Simulation summary

| Compound | Symmetry | System | Functional | Remark | Result | experiment |
|---|---|---|---|---|---|---|
| tetragonal strontium copper oxychloride (Sr2CuO2Cl2) | I4/mmm | [110] axis strained uniaxially by +1% | r²SCAN | - | lattice parameter a 3.979 Å; lattice parameter c 15.72 Å; crystallographic density Dx 4.560 g/cm^3; avg. NN distance rNN 2.420 Å; shortest Cu–X distance (X in the first shell) 1.989 Å; longest Cu–X distance (X = first-shell neighbor) 1.989 Å | unstrained Sr2CuO2Cl2 (I4/mmm): a = 3.97 Å |
| orthorhombic ordered Ba0.75Sr0.25O | Amm2 | - | MS1 | - | calculated E_gap 2.2 eV | - |
| rhombohedral SnGeSeTe | R3m | [0001] axis strained uniaxially by +2% | HSE06 | - | calculated Eg^dir 0.618 eV | - |
| orthorhombic InB3N4 | Amm2 | ε_biax = -0.75% in the (010) plane | TPSS | - | average volume per atom 10 Å³ per atom | - |
| monoclinic ordered Sn0.5Ge0.5Se | C2/m | [0001] axis strained uniaxially by -1% | r²SCAN | - | lattice parameter a 7.135 Å; b-axis length 4.122 Å; lattice parameter c 7.086 Å; crystallographic density Dx 5.907 g/cm^3; avg. NN distance rNN 2.874 Å; shortest Sn–X distance (X in the first shell) 2.972 Å | - |
| orthorhombic Rh5Cu2 | Immm | [001] axis strained uniaxially by +2.4% | r²SCAN | doubtful: the average over energy may be far from the value at the Fermi level itself, and can even change the other way | D(E) averaged from about 0.2 eV below to about 0.2 eV above EF 1.257 states/eV per atom | - |
| monoclinic HfMnAu6 | C2/m | [010] axis strained uniaxially by +3.6% | GGA-PBEsol | - | D(E) averaged from about 0.2 eV below to about 0.2 eV above EF 0.424 states/eV per atom; near-EF spin polarization -11.53 %; largest local magnetic moment (spin contribution) 4.095 Bohr magnetons; energy difference ΔE with respect to the unstrained lattice 4.990 meV atom⁻¹; stress along the uniaxial loading direction (positive for tension) 2.660 GPa | - |
| hexagonal TiPdGe | P-62m | [0001] axis strained uniaxially by +0.8% | r²SCAN | - | average volume per atom 16 Å³ per atom | unstrained TiPdGe (P-62m): volume = 15.52 Å³/atom (293 K, diffraction) |
| monoclinic C4Te6 | P21/c | - | rVV10 | - | crystallographic density Dx 4.913 g/cm^3; avg. NN distance rNN 1.936 Å; lattice parameter a 6.885 Å; b-axis length 7.234 Å; lattice parameter c 11.39 Å; conventional-cell β 104.2 deg | - |
| tetragonal Ba4PBiSe | I4mm | - | HSE06 | - | effective mass of electrons 0.14 m0 | - |
| CsY2Br7 | Cmmm | - | TPSSh | - | calculated E_gap 3.8 eV | - |
| cubic YZnAl4 | F-43m | - | SevenNet-0 (machine-learned potential) | - | average volume per atom 19 Å³ per atom | - |
| orthorhombic InGa3Al2N6 | C222 | - | HSE06 | - | calculated E_gap 3.0 eV | - |
| monoclinic MgHg3S2TeSe | Pm | - | PET-OMat-S (machine-learned potential) | - | E_form -0.4 eV per atom | - |
| monoclinic NiCu9 | Cm | [001] axis strained uniaxially by -2% | r²SCAN | - | longest Cu–X distance (X = first-shell neighbor) 2.598 Å; mean transverse strain ε_trans 0.789 % | - |
| monoclinic La4RuAg2 | C2/m | pressurized to 6 GPa | r²SCAN | - | average volume per atom 24 Å³ per atom | - |